As measured, NbS2 (rhombohedral, R3m) at ambient pressure has a density of 4.4 g/cm³ (298 K). At the PBE+D3(BJ) level, NbS₂ [Pa-3] (at 8 gigapascals) shows a density ρ of 5.045 g/cm3, a nearest-neighbor distance averaged over all atoms of 2.429 angstrom and a shortest Nb–X distance (X any atom) of 2.429 angstrom.

Experimentally, unstrained Sc2O3 (Ia-3) has a highest zone-centre phonon of 669 cm⁻¹ (powder, Raman). At the DFT-PBEsol level, Sc₂O₃ [R-3c] (+2% [0001] uniaxial strain, lateral dimensions fixed) (remark: without LO-TO splitting) shows a highest optical phonon frequency at Γ of 625 cm⁻¹.

According to DFT-PBEsol, a freestanding sheet of PtZrS₂Se₂ has a CBM effective mass of 0.41 m_e.

According to DFT-PBE, InCuAu₂ [P4/mmm] (biaxial ε∥ = +3%, (001) plane) has a density of states within about 0.2 eV of the Fermi energy of 0.292 states/eV per atom, a Fermi-surface average of vF of 11.61 10⁵ m/s, a strain energy of 4.429 meV/atom and an average in-plane stress (tensile positive) of 1.141 GPa.

According to vdW-DF-cx, GeZn₂PSb [P4mm] has a density of states within about 0.2 eV of the Fermi energy of 0.321 states/eV per atom.

At the DFT (LDA) level, AlGaN₂ [Pmn2₁] shows a mean atomic volume of 10.7 Å^3/atom.

According to DFT-PBE, Cd6Hg2MgZnTe10 [Pm] has an a-axis lattice constant of 8.052 angstrom, a b lattice parameter of 4.653 angstrom, a c lattice constant of 19.13 angstrom, a density ρ of 5.713 g/cm3, a nearest-neighbor distance averaged over all atoms of 2.824 angstrom and a conventional unit-cell parameter β of 98.07 °.

In experiments on Ni3TeO6 (R3), the ordered moment is 2.03 μB (for Ni, neutron powder diffraction). According to DFT-PBEsol, Ni3TeO6 [R3] has a largest single-site spin moment (m_max) of 1.448 μ_B.

According to rev-vdW-DF2, CdGeS2 [I4/mcm] (+3.6% biaxial strain in the (001) plane) has a (001) out-of-plane strain of -0.267 %.

At the DFT-r2SCAN level, GaInNSb [P3m1] (biaxial ε∥ = +3%, (0001) plane) (remark: doubtful) shows a Fermi-surface average of vF of 4.803 10⁵ m/s.

At the AM05 level, GaH2F [P4/mmm] shows a mean atomic volume of 11.5 Å^3/atom.

At the DFT-PBE level, TiHfSi₄ [F222] (uniaxial [001] strain of +1%) shows a density of states within about 0.2 eV of the Fermi energy of 0.352 states/eV per atom, a strain energy of 1.702 meV/atom and a stress along the uniaxial loading direction (positive for tension) of 3.544 GPa.

According to revTPSS, ZrCl₄ [P2/c] (biaxial ε∥ = +1.5%, (010) plane) has a calculated band gap Eg of 3.72 eV.

At the SCAN level, HfVN2 [P4/mmm] (no spin) shows a density of states within about 0.4 eV of the Fermi energy of 0.739 states/eV per atom and an energy relative to the ferromagnetically initialized configuration of 525.9 meV per V atom.

At the DFT (LDA) level, In3Sb [Pmm2] (-1.2% biaxial strain in the (100) plane) shows an average in-plane stress (tensile positive) of -1.100 GPa.

According to DFT-PBEsol, VNiTe₄ [P2₁/m] (uniaxial [010] strain of +1.2%) has a mean atomic volume of 23.8 Å^3/atom.